At the r²SCAN level, ytterbium diboride (YbB2) [No. 191] shows an average volume per atom of 11.6 A^3/atom. Measurements on it find a volume of 11.38 Å³/atom (diffraction).
According to HSE, a (1 1 0) slab of In2GeTe [No. 122] (terminated by In over GeTe, from the bulk band edges) has an EA of 4.41 eV.